First-principles data

With r2SCAN+SOC, we obtain for the (1 0 0) surface of InPd2La2 (space group P4/mbm) (3.9 Å thin film) (remark: doubtful: it includes the strain energy of another functional's geometry) a surface energy of 1.15 J/m². Calculations on the (1 0 0) surface of α-UNa2O4 (11.4 Å thin film) with HISS+SOC yield an ionization potential of 7.22 eV. With DFT-r2SCAN, we obtain for lead on the copper site (PbCu) in HgCu2SiS2Te2 (space group C2) (1 out of 8) a lattice constant a of 12.35 Å, a lattice constant b of 5.995 Å, a lattice constant c of 5.879 Å, a mean distance from the doped site to its 4 nearest neighbours of 2.951 Å and a change in volume per atom of 4.184 %. Calculations on Al4Cu4Mo3 (space group Cm) with AM05 yield a density of states within about 0.4 eV of the Fermi level of 0.525 states/eV per atom. Calculations on Zn5CdSe6 (space group C222) with PBEsol+SOC yield a calculated widest gap near the Fermi level of 0.871 eV and a calculated gap between filled and empty levels of 0.871 eV. Experiment gives Zn5CdSe6 (alloy, F-43m) a band gap of 2.43 eV (295 K, free-exciton photoluminescence). With DFT-PBEsol, we obtain for the (10-10) surface of Ag7Pd2 (space group P-31m) (17.0 Å thin film) a surface energy of 1.38 J/m². With PBEsol+SOC, we obtain for Sn3Ge4C (space group R3m) a calculated band gap of 0.00 eV. With DFT-HSE06, we obtain for V2ZnMg3O8 (space group R-3m) (remark: doubtful: the run may have ended in a false, metastable or unconverged electronic or spin state) a calculated band gap of 0.00 eV. With DFT-HSE06, we obtain for the (11-20) surface of Cu4NiCo (space group P3m1) (3.7 Å thin film) a density of states within about 0.2 eV of the Fermi level of 0.220 states/eV per atom and a spin polarisation near the Fermi level of -1.09 %. Calculations on Hf3Ru2Ni (space group P4/mmm) with DFT-r2SCAN yield a volume of 16.5 Å³ per atom. Calculations on silicon on the gallium site (SiGa) (11-fold site) in Ga4Mg7 (space group P-6m2) (1 out of 12) with DFT-r2SCAN yield a lattice constant a of 8.891 Å, a lattice constant c of 3.199 Å, a mean distance from the doped site to its 11 nearest neighbours of 2.930 Å and a change in volume per atom of -0.491 %. Calculations on the (1 0 1) surface of Al5Co4Mn (space group P4/mmm) (11.1 Å thin film) with DFT-r2SCAN (remark: doubtful) yield a surface energy of 2.51 J/m².